cubic LuNaCs2H6 (Fm-3m, cubic)
functional: DFT (r2SCAN)
net magnetic moment: 0.00 μB per atom

pyrochlore Sc2Si2O7 (Fd-3m, cubic)
functional: DFT (r2SCAN)
formation energy: -3.37 eV per atom

NaHoSe2 (R-3m)
functional: DD-r2SCANH
remark: 4f levels left out
excess of the least direct gap over the band gap by DD-r2SCANH: 1.08 eV

half-Heusler RuZrTe(100)
functional: r2SCAN+rVV10
surface energy: 1.89 J/m²

orthorhombic PdBa2F6 (Cmce, orthorhombic)
functional: hybrid DFT (HSE06)
calculated band gap: 3.91 eV

tetragonal AlInF4 (I4/mcm, tetragonal)
functional: DFT (r2SCAN)
density: 4.41 g/cm³
energy above competing phases: 39 meV/atom
cohesive energy: 4.75 eV/atom

trigonal BeGe3N3F5 (P-31m, trigonal)
functional: DD-RSH-CAM with spin-orbit coupling
calculated excess of the least direct gap over the band gap by DD-RSH-CAM: 0.00 eV

tetragonal Cd2SeS (I4_1/amd, tetragonal)
functional: DFT (r2SCAN)
density: 6.45 g/cm³
energy above competing phases: 100 meV/atom
cohesive energy: 2.59 eV/atom

tetragonal SnBeAg2Se4 (I-4, tetragonal)
functional: hybrid DFT (HSE06)
calculated band gap: 1.43 eV

rhombohedral PbSrSe2 (R-3m, rhombohedral)
functional: r2SCAN+rVV10
net magnetic moment: 0.00 μB per atom

rhombohedral Cd4Se3S5 (R3, rhombohedral)
functional: DFT (r2SCAN)
volume: 22.6 Å³ per atom

rhombohedral LaTlO2 (R-3m, rhombohedral)
functional: hybrid DFT (HSE06)
calculated band gap: 2.84 eV

rhombohedral Pd2Te3 (R-3m, rhombohedral)
functional: r2SCAN+rVV10
bulk modulus: 66 GPa

Sr5Ga6O14 (P21/c), (101) surface
functional: DFT (r2SCAN)
remark: with the H2O and NH3 split
adsorption energy of H2O on a metal or metalloid ion less that of NH3: -0.38 eV

CsBa2La4Al3Ti2Ta2O22 (Cmcm)
functional: DFT (r2SCAN)
elongation of the equilibrium shape: 1.02
flatness of the equilibrium shape: 3.65
share of the equilibrium shape on its main form of face: 65 %
mean surface energy of the equilibrium shape: 0.65 J/m²
formation energy of a 5 nm particle: -3.338 eV per atom
sphericity of the equilibrium shape: 0.68

Li2HfCl6 (R-3)
functional: r2SCAN+D4
density: 3.29 g/cm³
energy above competing phases: -31 meV/atom

tetragonal Rh2CuO4(101) (I4_1/amd, tetragonal)
functional: DFT (r2SCAN)
surface energy: 1.46 J/m²

rhombohedral Zr6CrCl12 (R-3, rhombohedral)
functional: r2SCAN+rVV10
net magnetic moment: 0.00 μB per atom

trigonal PbO2 (P-3m1, trigonal)
functional: hybrid DFT (HSE06)
calculated band gap: 1.35 eV
experimental value: PbO2 (β, P42/mnm): optical gap = 1.7 eV

tetragonal C2O5F2 (P4_12_12, tetragonal)
functional: r2SCAN+rVV10
shear modulus: 10 GPa
Young's modulus: 25 GPa

trigonal MgOHF (P-3m1, trigonal)
functional: r2SCAN+rVV10
remark: or more
hole mass in the heaviest direction: 50 mₑ

rhombohedral Pt42Rh3Ru3Er16 (R3m, rhombohedral)
functional: DFT (r2SCAN)
shear modulus: 85 GPa
Young's modulus: 223 GPa

tetragonal AlIn2AgSb2Te2(001) (P-4m2, tetragonal)
functional: r2SCAN+rVV10
remark: may be polar
surface energy: 0.82 J/m²

monoclinic Al2Se3 (Cc, monoclinic)
functional: DFT (r2SCAN)
formation energy: -1.00 eV per atom
experimental value: formation enthalpy = -566.8 kJ/mol (powder, 298 K, tabulated standard enthalpy of formation)